{"compound": "SiC3P4O12N8H20", "space_group": "P1", "method": "HSE06+D3", "calculated direct band gap [eV]": 4.95, "crystallographic density Dx [g/cm³]": 1.85, "decomposition energy (negative if stable) [meV per atom]": 158}
{"compound": "BaPtAs", "space_group": "P2_13", "method": "DFT-r2SCAN", "shear elastic modulus [GPa]": 24, "Young's modulus (Y) [GPa]": 66}
{"compound": "Cu2InAlSeS3", "space_group": "P1", "system": "In-site Cd", "method": "the study of a defect (r²SCAN, against HSE06's band edges)", "mid-gap defect formation energy in the most favourable chemical-potential limit [eV]": 0.16}
{"compound": "TmNi2Ge2", "space_group": "I4/mmm", "method": "DFT-r2SCAN", "mean E_vac for a set of vacancies [eV]": 1.36}
{"compound": "ThC2", "space_group": "I4/mmm", "system": "(110) surface", "method": "r²SCAN+rVV10", "work function Φ [eV]": 2.12, "experimental value": "ThC2 (C2/c): work function = 3.5 eV (Richardson constant about 550 A/cm2K2)"}
{"compound": "Cs2RbYBr6", "space_group": "Fm-3m", "system": "(111) surface", "method": "DFT-r2SCAN", "remark": "perhaps lowered by a distortion", "specific surface energy [J/m^2]": 0.13}
{"compound": "Li12Pa3MoSe16", "space_group": "P1", "method": "DFT-r2SCAN", "formation energy from the elements [eV atom⁻¹]": -1.37}
{"compound": "Gd3InN", "space_group": "Pm-3m", "system": "(100) face", "method": "RPBE", "remark": "on the Gd2N side of (100), next to Gd and In", "dissociation barrier of adsorbed N2 (RPBE) [eV]": 1.11, "DFT-RPBE transition state energy for dissociative chemisorption of N2 [eV]": -0.595}
{"compound": "wolframite-type ScNbO4", "space_group": "P2/c", "method": "DFT-HSE06", "calculated band gap [eV]": 5.14, "experimental value": "band gap = 4.8 eV (monoclinic wolframite-type, powder, UV-vis diffuse reflectance)"}
{"compound": "CuGePSe", "space_group": "R3m", "method": "DFT-r2SCAN", "average volume per atom [Å³ per atom]": 20.3}
{"compound": "TlNbF6", "space_group": "R-3", "method": "DFT-HSE06", "calculated direct band gap [eV]": 5.26, "calculated electronic band gap Eg with SOC included [eV]": 5.23}
{"compound": "skutterudite CoSb3", "method": "DFT-r2SCAN", "crystallographic density Dx [g/cm³]": 7.59, "decomposition energy (negative if stable) [meV per atom]": -74, "cohesive energy (E_coh) [eV atom⁻¹]": 3.23, "experimental value": "density = 7.63 g/cm³ (skutterudite, single crystal, X-ray density from cell constant, single-crystal X-ray diffraction)"}